| formula | symmetry | system | expt. | theory | result |
|---|---|---|---|---|---|
| tetragonal Pb3ZnS2Se2 | No. 139 | - | - | PET-OMAD-S (machine-learned potential) | elastic tensor component C44 11.41 GPa; Poisson's ratio (Hill) 0.320; longitudinal wave velocity of the polycrystalline aggregate 3.321 km/s; transverse acoustic velocity vT in polycrystalline form 1.708 km/s; Debye characteristic temperature from elastic data 194.9 K |
| LiGaO2 | P41212 | - | LiGaO2 (orthorhombic, class 2mm, Pna21): transverse speed of sound 3500 m/s (piezoelectrically stiffened shear mode v4D) | MACE-MPA-0 (machine-learned potential) | elastic tensor component C44 46.72 GPa; Poisson's ratio (Hill) 0.285; longitudinal wave velocity of the polycrystalline aggregate 6.076 km/s; transverse acoustic velocity vT in polycrystalline form 3.333 km/s; Debye characteristic temperature from elastic data 487.0 K |
| wurtzite mercury selenide | No. 186 | - | HgSe (F-43m): Poisson's ratio 0.361 (isotropic average of measured elastic constants); HgSe (zincblende, F-43m): Debye temperature 151 K (from elastic constants, low-temperature limit) | r²SCAN+rVV10 | elastic tensor component C44 10.21 GPa; Poisson's ratio (Hill) 0.393; longitudinal wave velocity of the polycrystalline aggregate 2.943 km/s; transverse acoustic velocity vT in polycrystalline form 1.238 km/s; Debye characteristic temperature from elastic data 135.2 K |
| trigonal TaWMo3P5 | No. 156 | - | - | PET-MAD-S 1.6 (machine-learned potential) | elastic tensor component C44 150.5 GPa |
| tetragonal CaIn2Si2 | No. 99 | - | - | PET-OMat-S (machine-learned potential) | elastic tensor component C44 15.60 GPa; Poisson's ratio (Hill) 0.305; longitudinal wave velocity of the polycrystalline aggregate 4.203 km/s; transverse acoustic velocity vT in polycrystalline form 2.227 km/s; Debye characteristic temperature from elastic data 242.6 K |
| trigonal titanium dioxide | No. 154 | - | TiO2 (rutile, P42/mnm): Poisson's ratio 0.28, longitudinal speed of sound 9.26 km/s (polycrystal, Hill average from single-crystal data), transverse speed of sound 5.04 km/s; TiO2 (tetragonal): Debye temperature 760 K (single crystal) | rigid-ion Morse (force field) | elastic tensor component C44 11.75 GPa; Poisson's ratio (Hill) 0.401; longitudinal wave velocity of the polycrystalline aggregate 6.849 km/s; transverse acoustic velocity vT in polycrystalline form 2.783 km/s; Debye characteristic temperature from elastic data 350.3 K |
| trigonal ordered HgS0.25Se0.5Te0.25 | No. 156 | - | - | SevenNet-0 (machine-learned potential) | elastic tensor component C44 7.45 GPa; Poisson's ratio (Hill) 0.408; longitudinal wave velocity of the polycrystalline aggregate 2.596 km/s; transverse acoustic velocity vT in polycrystalline form 1.022 km/s; Debye characteristic temperature from elastic data 109.3 K |
| tetragonal HfV2WN2 | No. 99 | - | - | PET-OMat-S (machine-learned potential) | elastic tensor component C44 101.5 GPa; Poisson's ratio (Hill) 0.293; longitudinal wave velocity of the polycrystalline aggregate 5.973 km/s; transverse acoustic velocity vT in polycrystalline form 3.231 km/s; Debye characteristic temperature from elastic data 470.4 K |
| Ag9InGaBi | P3m1 | - | - | PET-OMAD-S (machine-learned potential) | elastic tensor component C44 13.03 GPa |
| tetragonal calcium selenogallate | No. 82 | - | - | PET-OMAD-S (machine-learned potential) | elastic tensor component C44 15.12 GPa; Poisson's ratio (Hill) 0.281; longitudinal wave velocity of the polycrystalline aggregate 3.120 km/s; transverse acoustic velocity vT in polycrystalline form 1.721 km/s; Debye characteristic temperature from elastic data 194.2 K |
| rhombohedral ScLuO3 | No. 167 | - | - | SevenNet-l3i5+D3(BJ) (machine-learned potential) | elastic tensor component C44 52.61 GPa |
| tetragonal WGeSi | No. 107 | - | - | PET-OMat-S (machine-learned potential) | elastic tensor component C44 142.5 GPa; Poisson's ratio (Hill) 0.205; longitudinal wave velocity of the polycrystalline aggregate 5.864 km/s; transverse acoustic velocity vT in polycrystalline form 3.571 km/s; Debye characteristic temperature from elastic data 481.2 K |
| Ba2TiTaO6 | P4/mmm | - | - | MACE-MPA-0 (machine-learned potential) | elastic tensor component C44 88.73 GPa; Poisson's ratio (Hill) 0.251; longitudinal wave velocity of the polycrystalline aggregate 6.018 km/s; transverse acoustic velocity vT in polycrystalline form 3.468 km/s; Debye characteristic temperature from elastic data 477.8 K |
| B2 HfRu | No. 221 | - | - | GGA-PBEsol | elastic tensor component C44 86.42 GPa; Poisson's ratio (Hill) 0.290; longitudinal wave velocity of the polycrystalline aggregate 5.025 km/s; transverse acoustic velocity vT in polycrystalline form 2.732 km/s; Debye characteristic temperature from elastic data 356.1 K |
| hexagonal Ti3Pd3GeSi2 | No. 189 | - | - | PET-OMat-S (machine-learned potential) | elastic tensor component C44 85.36 GPa; Poisson's ratio (Hill) 0.327; longitudinal wave velocity of the polycrystalline aggregate 5.755 km/s; transverse acoustic velocity vT in polycrystalline form 2.916 km/s; Debye characteristic temperature from elastic data 391.5 K |
| Sn2GePb | P3m1 | - | - | SevenNet-0 (machine-learned potential) | elastic tensor component C44 6.77 GPa |
| rhombohedral ordered TiPtGe0.5Si0.5 | No. 160 | - | - | MACE-MPA-0 (machine-learned potential) | elastic tensor component C44 53.67 GPa |
| hcp Cd | P63/mmc | - | C44 18.5 GPa (hexagonal, single crystal, 293 K, ultrasonic), Poisson's ratio 0.29 (hcp), longitudinal speed of sound 2780 m/s, or 2.78 km/s (293 K), transverse speed of sound 1.5 km/s (polycrystal, 293 K), Debye temperature 165 K (average value) | PET-OMat-S (machine-learned potential) | elastic tensor component C44 7.92 GPa; Poisson's ratio (Hill) 0.408; longitudinal wave velocity of the polycrystalline aggregate 2.514 km/s; transverse acoustic velocity vT in polycrystalline form 0.989 km/s; Debye characteristic temperature from elastic data 117.9 K |
| tetragonal Pd2NCl | No. 115 | constrained to the Pt2NCl lattice | - | PET-OMat-S (machine-learned potential) | elastic tensor component C44 4.97 GPa; Poisson's ratio (Hill) 0.416; longitudinal wave velocity of the polycrystalline aggregate 4.101 km/s; transverse acoustic velocity vT in polycrystalline form 1.558 km/s; Debye characteristic temperature from elastic data 209.9 K |
| cubic rhodium | No. 225 | - | C44 184.1 GPa (single crystal, 300 K), Poisson's ratio 0.26 (fcc, 293 K), longitudinal speed of sound 6190 m/s, transverse speed of sound 3.64 km/s, Debye temperature 480 K (0 K) | GGA-PBEsol | elastic tensor component C44 212.4 GPa; Poisson's ratio (Hill) 0.255; longitudinal wave velocity of the polycrystalline aggregate 6.471 km/s; transverse acoustic velocity vT in polycrystalline form 3.713 km/s; Debye characteristic temperature from elastic data 516.5 K |
| tetragonal CrZrHfN3 | No. 107 | - | - | MACE-MPA-0 (machine-learned potential) | elastic tensor component C44 72.15 GPa; Poisson's ratio (Hill) 0.316; longitudinal wave velocity of the polycrystalline aggregate 6.441 km/s; transverse acoustic velocity vT in polycrystalline form 3.342 km/s; Debye characteristic temperature from elastic data 499.1 K |
| hexagonal YGaO3 | P63cm | - | - | r²SCAN | elastic tensor component C44 109.7 GPa; Poisson's ratio (Hill) 0.300; longitudinal wave velocity of the polycrystalline aggregate 7.091 km/s; transverse acoustic velocity vT in polycrystalline form 3.789 km/s; Debye characteristic temperature from elastic data 546.0 K |
| trigonal Y2InN3 | No. 164 | - | - | PET-MAD-S 1.6 (machine-learned potential) | elastic tensor component C44 94.73 GPa; Poisson's ratio (Hill) 0.226; longitudinal wave velocity of the polycrystalline aggregate 6.640 km/s; transverse acoustic velocity vT in polycrystalline form 3.950 km/s; Debye characteristic temperature from elastic data 540.8 K |
| tetragonal sodium perrhenate | No. 141 | - | - | GGA-PBEsol | elastic tensor component C44 4.27 GPa |
| Cu | Fm-3m | - | C44 75.3 GPa (cubic, single crystal, 298 K, adiabatic) | rVV10 | elastic tensor component C44 74.89 GPa |
| B2 AuZn | Pm-3m | - | C44 66.6 GPa (single crystal, 0 K, resonant ultrasound spectroscopy) | rVV10 | elastic tensor component C44 38.69 GPa; Poisson's ratio (Hill) 0.429 |
| Hg2SSe | P-4m2 | - | - | PET-OMAD-S (machine-learned potential) | elastic tensor component C44 18.97 GPa; Poisson's ratio (Hill) 0.384; longitudinal wave velocity of the polycrystalline aggregate 3.013 km/s; transverse acoustic velocity vT in polycrystalline form 1.309 km/s; Debye characteristic temperature from elastic data 146.7 K |
| tetragonal PtCoPd | No. 107 | - | - | EAM (force field) | elastic tensor component C44 97.32 GPa; Poisson's ratio (Hill) 0.367; longitudinal wave velocity of the polycrystalline aggregate 4.742 km/s; transverse acoustic velocity vT in polycrystalline form 2.175 km/s; Debye characteristic temperature from elastic data 305.9 K |
| rock-salt zirconium nitride | - | - | C44 138 GPa (rock salt), Poisson's ratio 0.22 (sound velocity), Debye temperature 515 K (calorimetric) | SCAN | elastic tensor component C44 122.5 GPa; Poisson's ratio (Hill) 0.255; longitudinal wave velocity of the polycrystalline aggregate 8.072 km/s; transverse acoustic velocity vT in polycrystalline form 4.631 km/s; Debye characteristic temperature from elastic data 668.3 K |
| cubic Li2IrCd | No. 216 | - | - | GGA-PBEsol | elastic tensor component C44 52.42 GPa; Poisson's ratio (Hill) 0.381 |
| wurtzite CdSe | P63mc | - | C44 13.2 GPa (at room temperature, on a single crystal), Poisson's ratio 0.37, longitudinal speed of sound 3.57 km/s (single crystal, low temperature, resonant Brillouin scattering), transverse speed of sound 1.54 km/s (single crystal, 300 K, piezoelectrically active shear mode), Debye temperature 181 K | SevenNet-l3i5 (machine-learned potential) | elastic tensor component C44 11.62 GPa; Poisson's ratio (Hill) 0.366; longitudinal wave velocity of the polycrystalline aggregate 3.429 km/s; transverse acoustic velocity vT in polycrystalline form 1.578 km/s; Debye characteristic temperature from elastic data 170.4 K |
| rock-salt indium monoselenide | No. 225 | - | - | GGA-PBE | elastic tensor component C44 14.48 GPa |